Q: What does PET-OMat-S (machine-learned potential) give for ilmenite-type ZnSnO3 in R-3?
A: The mean lattice thermal conductivity at 300 K is 5.051 W/(m K), the lattice thermal conductivity across the c axis at 300 K is 5.529 W/(m K), the lattice thermal conductivity along the c axis at 300 K is 4.095 W/(m K) and the mean lattice thermal conductivity at 300 K with a single isotope of each element is 5.104 W/(m K).

Q: What does r2SCAN give for phenacite-type Ge3N4 (remark: doubtful: two programs disagree under PBEsol)?
A: The mean lattice thermal conductivity at 300 K is 58.75 W/(m K), the lattice thermal conductivity across the c axis at 300 K is 37.70 W/(m K), the lattice thermal conductivity along the c axis at 300 K is 100.9 W/(m K) and the mean lattice thermal conductivity at 300 K with a single isotope of each element is 68.34 W/(m K).

Task: estimate the r2SCAN result for Mg3ZnO4 in Cmmm (at 6 GPa).
Answer: mean lattice thermal conductivity at 300 K 27.15 W/(m K) and mean lattice thermal conductivity at 300 K with a single isotope of each element 28.64 W/(m K)

Q: What does r2SCAN give for MgGeN2 in R-3m (remark: doubtful: two programs disagree under PBEsol)?
A: The mean lattice thermal conductivity at 300 K is 21.82 W/(m K) and the mean lattice thermal conductivity at 300 K with a single isotope of each element is 23.11 W/(m K).

Q: What does r2SCAN give for wurtzite MgTe?
A: The mean lattice thermal conductivity at 300 K is 16.09 W/(m K), the lattice thermal conductivity across the c axis at 300 K is 15.06 W/(m K), the lattice thermal conductivity along the c axis at 300 K is 18.16 W/(m K) and the mean lattice thermal conductivity at 300 K with a single isotope of each element is 17.00 W/(m K).

Q: What does r2SCAN give for Ag2HgGeS4 in I-42m (remark: doubtful: two programs disagree under PBEsol)?
A: The mean lattice thermal conductivity at 300 K is 0.479 W/(m K), the lattice thermal conductivity across the c axis at 300 K is 0.519 W/(m K), the lattice thermal conductivity along the c axis at 300 K is 0.400 W/(m K) and the mean lattice thermal conductivity at 300 K with a single isotope of each element is 0.481 W/(m K).

Q: What does PET-OMAD-S (machine-learned potential) give for rhombohedral InGaAl2O6 in R-3 (ε_[0001] = -0.5%, uniaxial)?
A: The mean lattice thermal conductivity at 300 K is 8.656 W/(m K), the lattice thermal conductivity across the c axis at 300 K is 9.402 W/(m K), the lattice thermal conductivity along the c axis at 300 K is 7.164 W/(m K) and the mean lattice thermal conductivity at 300 K with a single isotope of each element is 8.678 W/(m K).

Q: What does PET-MAD-S 1.6 (machine-learned potential) give for wurtzite AlSb?
A: The mean lattice thermal conductivity at 300 K is 48.66 W/(m K), the lattice thermal conductivity across the c axis at 300 K is 48.40 W/(m K), the lattice thermal conductivity along the c axis at 300 K is 49.18 W/(m K) and the mean lattice thermal conductivity at 300 K with a single isotope of each element is 50.64 W/(m K).
As measured, AlSb (F-43m) has a thermal conductivity of 0.56 W/(cm K). As measured, AlSb (sphalerite, F-43m) has a thermal conductivity of 60 W/(m K) (300 K). As measured, AlSb (zincblende, F-43m) has a thermal conductivity of 0.56 W/(cm K) (300 K).

Task: estimate the PET-OMat-S (machine-learned potential) result for cubic VFeSb (ε_[001] = +1.5%, uniaxial).
Answer: mean lattice thermal conductivity at 300 K 17.24 W/(m K), lattice thermal conductivity across the c axis at 300 K 17.73 W/(m K), lattice thermal conductivity along the c axis at 300 K 16.25 W/(m K) and mean lattice thermal conductivity at 300 K with a single isotope of each element 17.35 W/(m K)
Experiment gives unstrained VFeSb (F-43m) a thermal conductivity of 13 W/(m K) (300 K).

Q: What does PET-MAD-S 1.6 (machine-learned potential) give for rhombohedral InAlPAs in R3m?
A: The mean lattice thermal conductivity at 300 K is 33.25 W/(m K), the lattice thermal conductivity across the c axis at 300 K is 35.12 W/(m K), the lattice thermal conductivity along the c axis at 300 K is 29.51 W/(m K) and the mean lattice thermal conductivity at 300 K with a single isotope of each element is 33.33 W/(m K).

Task: estimate the PET-OMAD-S (machine-learned potential) result for 2H-Si (-1.5% (10-10) biaxial strain).
Answer: mean lattice thermal conductivity at 300 K 90.04 W/(m K), lattice thermal conductivity across the c axis at 300 K 91.25 W/(m K), lattice thermal conductivity along the c axis at 300 K 87.60 W/(m K) and mean lattice thermal conductivity at 300 K with a single isotope of each element 94.33 W/(m K)
When unstrained Si (diamond cubic, Fd-3m) is measured, the thermal conductivity is 150 W/(m K) (300 K). When unstrained Si (diamond, Fd-3m) is measured, the thermal conductivity is 1.5 W/(cm K).

Q: What does PET-OMAD-S (machine-learned potential) give for MgAl2O4 spinel (-2% (110) biaxial strain)?
A: The mean lattice thermal conductivity at 300 K is 35.30 W/(m K) and the mean lattice thermal conductivity at 300 K with a single isotope of each element is 35.77 W/(m K).
When unstrained MgAl2O4 (spinel, Fd-3m) is measured, the thermal conductivity is 14.6 W/(m K) (300 K).

Q: What does PET-OMat-S+D3(BJ) (machine-learned potential) give for magnesite (MgCO3)?
A: The mean lattice thermal conductivity at 300 K is 16.70 W/(m K), the lattice thermal conductivity across the c axis at 300 K is 16.69 W/(m K), the lattice thermal conductivity along the c axis at 300 K is 16.71 W/(m K) and the mean lattice thermal conductivity at 300 K with a single isotope of each element is 17.08 W/(m K).
In experiments on it, the thermal conductivity is 5.84 W/(m K) (magnesite, 293 K) and the thermal conductivity is 5.82 W/(m K) (magnesite, 298 K, natural).

Task: estimate the r2SCAN result for hexagonal Mg2ZnO3 in P-6m2 (+2% (0001) biaxial strain).
Answer: mean lattice thermal conductivity at 300 K 24.45 W/(m K), lattice thermal conductivity across the c axis at 300 K 22.08 W/(m K), lattice thermal conductivity along the c axis at 300 K 29.18 W/(m K) and mean lattice thermal conductivity at 300 K with a single isotope of each element 25.12 W/(m K)

Task: estimate the PET-OMat-S (machine-learned potential) result for tetragonal AlBN2 in P-4m2 (at 5 gigapascals).
Answer: mean lattice thermal conductivity at 300 K 105.3 W/(m K), lattice thermal conductivity across the c axis at 300 K 114.1 W/(m K), lattice thermal conductivity along the c axis at 300 K 87.72 W/(m K) and mean lattice thermal conductivity at 300 K with a single isotope of each element 107.8 W/(m K)

Q: What does PET-OMAD-S (machine-learned potential) give for rhombohedral Mg3N2 in R-3c?
A: The mean lattice thermal conductivity at 300 K is 12.47 W/(m K), the lattice thermal conductivity across the c axis at 300 K is 11.91 W/(m K), the lattice thermal conductivity along the c axis at 300 K is 13.59 W/(m K) and the mean lattice thermal conductivity at 300 K with a single isotope of each element is 12.88 W/(m K).

Task: estimate the PET-OMat-S (machine-learned potential) result for trigonal Ga3AsBi2 in P3m1 (remark: metallic, and in good metals electrons carry most of the heat; the lattice part leaves out scattering by electrons, so may be too high).
Answer: mean lattice thermal conductivity at 300 K 4.807 W/(m K), lattice thermal conductivity across the c axis at 300 K 5.064 W/(m K), lattice thermal conductivity along the c axis at 300 K 4.292 W/(m K) and mean lattice thermal conductivity at 300 K with a single isotope of each element 4.826 W/(m K)

Q: What does PET-MAD-S 1.6 (machine-learned potential) give for orthorhombic CdHgSSe in Pmm2?
A: The mean lattice thermal conductivity at 300 K is 0.770 W/(m K) and the mean lattice thermal conductivity at 300 K with a single isotope of each element is 0.775 W/(m K).

Task: estimate the r2SCAN result for GaAl2PAs2 in I-4m2.
Answer: mean lattice thermal conductivity at 300 K 36.28 W/(m K), lattice thermal conductivity across the c axis at 300 K 40.48 W/(m K) and mean lattice thermal conductivity at 300 K with a single isotope of each element 36.85 W/(m K)

Task: estimate the PET-OMat-S (machine-learned potential) result for tetragonal Si7Ge in I-42m.
Answer: mean lattice thermal conductivity at 300 K 54.17 W/(m K), lattice thermal conductivity across the c axis at 300 K 55.98 W/(m K), lattice thermal conductivity along the c axis at 300 K 50.55 W/(m K) and mean lattice thermal conductivity at 300 K with a single isotope of each element 59.33 W/(m K)

Q: What does PET-OMat-S+D3(BJ) (machine-learned potential) give for 3R-InSe?
A: The mean lattice thermal conductivity at 300 K is 6.755 W/(m K), the lattice thermal conductivity across the c axis at 300 K is 9.410 W/(m K), the lattice thermal conductivity along the c axis at 300 K is 1.444 W/(m K) and the mean lattice thermal conductivity at 300 K with a single isotope of each element is 6.871 W/(m K).
As measured, it has a thermal conductivity of 0.76 W/(m K) (γ, along c), a thermal conductivity of 8.5 W/(m K) (in the basal plane, 295 K, beam-offset time-domain thermoreflectance) and a thermal conductivity of 1.74 W/(m K) (γ, along c).

Q: What does r2SCAN give for zinc-blende CdSe in F-43m?
A: The mean lattice thermal conductivity at 300 K is 8.847 W/(m K) and the mean lattice thermal conductivity at 300 K with a single isotope of each element is 9.152 W/(m K).
When CdSe (P63mc) is measured, the thermal conductivity is 9 W/(m K) (300 K, approximate).

Q: What does PET-MAD-S 1.6 (machine-learned potential) give for orthorhombic GaBN2 in Pmc21?
A: The mean lattice thermal conductivity at 300 K is 69.86 W/(m K) and the mean lattice thermal conductivity at 300 K with a single isotope of each element is 75.15 W/(m K).

Q: What does r2SCAN give for KNaZn2P2 in P-3m1?
A: The mean lattice thermal conductivity at 300 K is 5.470 W/(m K), the lattice thermal conductivity across the c axis at 300 K is 7.333 W/(m K), the lattice thermal conductivity along the c axis at 300 K is 1.744 W/(m K) and the mean lattice thermal conductivity at 300 K with a single isotope of each element is 5.688 W/(m K).

Q: What does PET-OMat-S (machine-learned potential) give for orthorhombic LuAlO3 in Pmc21?
A: The mean lattice thermal conductivity at 300 K is 5.370 W/(m K) and the mean lattice thermal conductivity at 300 K with a single isotope of each element is 5.372 W/(m K).
In the lab, LuAlO3 (perovskite, Pnma) shows a thermal conductivity of 11 W/(m K) (single crystal, 298 K, undoped, approximate average of literature data).

Q: What does PET-OMAD-S (machine-learned potential) give for 4H-SiC in P63mc?
A: The mean lattice thermal conductivity at 300 K is 419.7 W/(m K), the lattice thermal conductivity across the c axis at 300 K is 455.3 W/(m K), the lattice thermal conductivity along the c axis at 300 K is 348.5 W/(m K) and the mean lattice thermal conductivity at 300 K with a single isotope of each element is 471.9 W/(m K).
Measurements on it find a thermal conductivity of 4.9 W/(cm K), or 490 W/(m K) (4H, 300 K), a thermal conductivity of 4.8 W/(cm K) (4H, single crystal, 5e+15 carriers per cm³, in the basal plane, 298 K, n-type, steady-state temperature difference) and a thermal conductivity of 324 W/(m K) (4H, single crystal, along c, 300 K, semi-insulating).

Q: What does PET-OMat-S (machine-learned potential) give for MgCN2 in Pnma (at 6 GPa)?
A: The mean lattice thermal conductivity at 300 K is 16.80 W/(m K) and the mean lattice thermal conductivity at 300 K with a single isotope of each element is 17.34 W/(m K).

Q: What does PBEsol give for trigonal NaGaS2 in P-3m1 (remark: doubtful: two programs disagree under PBEsol)?
A: The mean lattice thermal conductivity at 300 K is 3.149 W/(m K), the lattice thermal conductivity across the c axis at 300 K is 3.612 W/(m K), the lattice thermal conductivity along the c axis at 300 K is 2.223 W/(m K) and the mean lattice thermal conductivity at 300 K with a single isotope of each element is 3.157 W/(m K).

Q: What does PET-MAD-S 1.6 (machine-learned potential) give for tetragonal SrBrCl in P4/nmm (superlattice with a 1 + 1 repeat)?
A: The mean lattice thermal conductivity at 300 K is 1.569 W/(m K), the lattice thermal conductivity across the c axis at 300 K is 1.647 W/(m K), the lattice thermal conductivity along the c axis at 300 K is 1.412 W/(m K) and the mean lattice thermal conductivity at 300 K with a single isotope of each element is 1.572 W/(m K).

Task: estimate the PET-OMAD-S+D3(BJ) (machine-learned potential) result for tetragonal Ga2AlNP2 in I-4m2 (ε_[001] = -3%, uniaxial).
Answer: mean lattice thermal conductivity at 300 K 27.88 W/(m K), lattice thermal conductivity across the c axis at 300 K 31.75 W/(m K) and mean lattice thermal conductivity at 300 K with a single isotope of each element 28.40 W/(m K)

Task: estimate the PET-OMat-S (machine-learned potential) result for AlGa7N8 in P3m1.
Answer: mean lattice thermal conductivity at 300 K 107.9 W/(m K), lattice thermal conductivity across the c axis at 300 K 107.0 W/(m K), lattice thermal conductivity along the c axis at 300 K 109.6 W/(m K) and mean lattice thermal conductivity at 300 K with a single isotope of each element 116.0 W/(m K)

Task: estimate the PET-OMAD-S+D3(BJ) (machine-learned potential) result for tetragonal Cu2GaAlSe4 in I-4 (remark: doubtful).
Answer: mean lattice thermal conductivity at 300 K 6.141 W/(m K), lattice thermal conductivity across the c axis at 300 K 6.105 W/(m K), lattice thermal conductivity along the c axis at 300 K 6.213 W/(m K) and mean lattice thermal conductivity at 300 K with a single isotope of each element 6.202 W/(m K)